Simulation summary

We ran r²SCAN+rVV10 on ScTi3Sb4 in R-3m, No. 166 and found that its volume is 21.4 Å³/atom. We ran DFT (r2SCAN) on RbKBa5MgFe4W2O19 in P63mc, No. 186 and found that its volume is 14.6 Å³/atom. When Ca4MgPtSi2 in I4/mcm, No. 140 is calculated with DFT (r2SCAN), the volume is 23.4 Å³/atom. Experiment gives Fe3O4 (Fd-3m) a volume of 10.58 Å³/atom (293 K, diffraction). When magnetite (Fe3O4) in Fd-3m is calculated with hybrid DFT (HSE06), the volume is 10.6 Å³/atom. Experiment gives CdTe (F-43m) a volume of 34.01 Å³/atom (diffraction). When wurtzite CdTe in P63mc, No. 186 is calculated with r²SCAN+rVV10, the volume is 34.7 Å³/atom. When TaVSbTe6 in P2, No. 3 is calculated with r²SCAN+rVV10, the volume is 29.3 Å³/atom. We ran DFT (r2SCAN) on GeN in Pnnm and found that its volume is 14.7 Å³/atom. We ran r²SCAN+rVV10 on Ba4P2Te in I-42d and found that its volume is 35.4 Å³/atom. When Cr5Ge in P4/mmm, No. 123 is calculated with DFT (r2SCAN), the volume is 13.1 Å³/atom. When NaSnTe in P-3m1 is calculated with optB86b-vdW, the volume is 37.6 Å³/atom. We ran DFT (r2SCAN) on Al2MoO6 in P-31m, No. 162 and found that its volume is 9.3 Å³/atom. We ran hybrid DFT (HSE06) on RuV2O5 in P2/c, No. 13 and found that its volume is 10.3 Å³/atom.